formula; symmetry; case; theory; result; measured
MnFeZn4; P4/mmm; +1.6% strain applied along the [100] axis; PBEsol+SOC; magnetic moment 0.89 μB/atom; -
ZrTiCu4In2; P4/mmm; -; HSEsol; frequency of the lowest Γ-point optical mode (negative values denote imaginary frequencies) 66.12 cm^-1; -
InGa2AlO6; R-3; +1.5% biaxial strain in the (0001) plane, other dimensions held; hybrid DFT (HSE06); theoretical Eg 4.07 eV; -
chalcostibite CuSbS2; Pnma; -1% uniaxial strain along [001]; DFT (r2SCAN); "frequency of the lowest Γ-point optical mode (negative values denote imaginary frequencies) 34.54 cm^-1; mean κ_lat (T = 300 K) 3.255 W/(m K); mean κ_lat of the monoisotopic crystal at room temperature 3.265 W/(m K)"; unstrained CuSbS2 (Pnma): thermal conductivity = 1.5 W/(m K) (300 K)